Simulation summary

Calculations on the (0001) surface of hcp Cu [P63/mmc] (12.3 Å film) with DFT-PBEsol yield a calculated VBM–CBM gap of 0.0 eV. As measured, bulk Cu (Fm-3m) has a band gap of 0 eV (a metal, no gap).
With DFT-HSE06, we obtain for the (010) face of monoclinic Li2TaSbN4 [No. 12] (thickness t = 4.6 Å) (remark: doubtful: the step to a band edge, which was taken from another method's bands, may not hold here) a calculated VBM–CBM gap of 0.0 eV.
With DFT-PBE, we obtain for the (0001) surface of beta-Si3N4 [P63/m] (7.3 Å film) a calculated VBM–CBM gap of 1.9 eV. Experiment gives bulk Si3N4 (amorphous) a band gap of 5.0 eV (approximate value).
Calculations on a two-dimensional structure of monoclinic ordered GaSe0.75S0.25 [No. 8] (layer count 4) with PBEsol+D3 yield a calculated VBM–CBM gap of 1.3 eV.
Calculations on monoclinic Hg2SnSe4 [No. 5] with DFT-HSE06 yield a calculated VBM–CBM gap of 1.0 eV.
With DFT-PBEsol, we obtain for the (10-10) surface of WTeO6 [R-3] (5.9 Å film) a calculated VBM–CBM gap of 2.0 eV.
Calculations on the (11-20) surface of InBP2 [R3m] (3.6 Å film) with DFT-PBEsol yield a calculated VBM–CBM gap of 1.2 eV.
Calculations on the (11-20) face of rhombohedral ordered Mg0.5Zn0.5S0.5Se0.5 [No. 160] (thickness t = 8.1 Å) with DFT-r2SCAN yield a calculated VBM–CBM gap of 3.1 eV.
Calculations on the (11-20) surface of MgZnO2 [P3m1] (4.9 Å film) with DFT-PBE yield a calculated VBM–CBM gap of 2.2 eV. In experiments on Mg0.5Zn0.5O (alloy), the band gap is 4.5 eV (film, metastable solid solution).
With PBE+D3(BJ), we obtain for the (110) face of γ-copper monoiodide (thickness t = 6.3 Å) a calculated VBM–CBM gap of 0.9 eV. When bulk CuI (γ, F-43m) is measured, the band gap is 3.1 eV (direct).
With DFT (LDA), we obtain for the (100) face of orthorhombic ordered In0.5Ga0.5P0.5As0.5 [No. 31] (thickness t = 8.3 Å) a calculated VBM–CBM gap of 1.1 eV.
Calculations on the (111) face of face-centered cubic metallic silver (thickness t = 7.2 Å) with DFT-PBEsol yield a calculated VBM–CBM gap of 0.0 eV. As measured, bulk Ag (Fm-3m) has a band gap of 0 eV (a metal, no gap).